Computed values

- BaBi2In2O7 [R32]: r2SCAN me* 1.19 m0
- Rb2Sb2TeSe3 [P1]: SCAN calculated band gap 1.47 eV
- IrMoTaV [F-43m]: r2SCAN elastic stiffness constant C44 107.4 GPa, Poisson's ratio (Voigt–Reuss–Hill average) 0.310, longitudinal acoustic velocity (polycrystalline average) 5.436 km s⁻¹, aggregate shear-wave velocity VS 2.854 km s⁻¹, elastic-constant Debye temperature TD 384.1 K
- β-NaFeO2-type zinc germanium nitride, [001] axis strained uniaxially by +2%: r2SCAN orientationally averaged effective hole mass (harmonic average) 0.524 m0, total energy per atom referenced to zero strain 4.690 meV per atom, stress along the uniaxial loading direction (positive for tension) 6.696 GPa
- CoCsS2 [R3m]: PBEsol bulk modulus B0 73 GPa
- sulphur [P-1], under an applied pressure of 1 GPa: HSE06+D3(BJ) threshold energy for strong absorption (10 per micrometer) 3.467 eV, R(589 nm) 19.32 %, optical constant n at 589 nm 2.569, extinction coefficient k at 589 nm 0.000, optical constant n at 193 nm 1.927, extinction coefficient k at 193 nm 1.245; vs lab value: S (orthorhombic, Fddd) at ambient pressure: refractive index 2.04 (at 589 nm)
- PdCo [Pm-3m], fixed CoNi cell: PBEsol mean density of states in a window of roughly ±0.2 eV centred on EF 1.609 states/eV per atom, average Fermi velocity 2.768 10⁵ m/s, spin polarisation in the vicinity of the Fermi level -51.00 %, largest local spin magnetic moment μ_spin 1.563 μ_B; vs lab value: unstrained PdCo (alloy, Fm-3m): ordered moment 2 μB (for Co, neutron diffuse scattering)
- Ti2Si2WC5 [P3m1]: rSCAN mean density of states in a window of roughly ±0.2 eV centred on EF 0.350 states/eV per atom
- Ge4SSe2Te [P2/m], at 4.5 GPa: r2SCAN a-axis length 6.759 angstrom, unit-cell edge length b 3.925 angstrom, length of lattice vector c 6.785 angstrom, density ρ 5.956 g/cm^3, average distance from each atom to its closest neighbor 2.737 angstrom, minimum first-shell distance around S 2.723 angstrom
- Mo3CrC2N2 [P-6m2]: PBEsol+DMFT highest long-lived on-site d-electron moment in the paramagnetic (PM) phase 0.440 μ_B, largest unscreened (instantaneous) d-shell local moment 1.963 μ_B, quasiparticle mass enhancement 1.299
- Fe2TeS6 [P42/mnm], at 10 GPa: PBEsol mean density of states in a window of roughly ±0.4 eV centred on EF 0.644 states/eV per atom, spin polarisation in the vicinity of the Fermi level -10.96 %, largest local spin magnetic moment μ_spin 0.992 μ_B
- Pt3Cu2Al [Cmmm]: EAM (force field) (remark: doubtful: it relaxed to a cell whose proportions differ from the given one's by over 8%) minimum optical phonon frequency ω_min at the Γ point (imaginary modes negative) 74.84 cm-1
- GaInRb2As2O [Cm], under an applied pressure of 2 GPa: HSE06 first-shell Rb bond distance (max.) 3.038 angstrom, (V − V0)/V0 -5.996 %
- antimony triselenide [P-3m1]: PBEsol+D3(BJ) atomic volume 25.8 A^3/atom; vs lab value: Sb2Se3 (Pnma): volume 27.09 Å³/atom (diffraction)
- Ag3FeF7 [Cmmm]: r2SCAN E_form -1.76 eV/atom
- BiMn2Na3O6 [C2/m], under an applied pressure of 10 GPa: r2SCAN-L calculated band gap 1.11 eV
- MoTi2Ge2 [P4/mbm]: r2SCAN+D3(BJ)-ATM atomic volume 15.4 A^3/atom
- Sn2In3Ag3Au4 [R3m]: r2SCAN mean density of states in a window of roughly ±0.4 eV centred on EF 0.338 states/eV per atom
- AlIn3P3As [P3m1]: HSE06 calculated band gap 1.39 eV
- Ti3S2SeTe3 [R3]: r2SCAN+D3(BJ) E_form -1.17 eV/atom
- In4ZnP4Se [R3m]: r2SCAN calculated Eg (direct) 0.981 eV
- Sc3Ru2Ga [P4/mmm], +1% biaxial strain in the (001) plane: TM calculated band gap 0.00 eV
- PbBaAs [P21/m], fixed BaSbAs cell: TM (remark: doubtful) mean density of states in a window of roughly ±0.2 eV centred on EF 0.622 states/eV per atom
- HfSn2Se6 [C2/m]: r2SCAN+rVV10 atomic volume 26.2 A^3/atom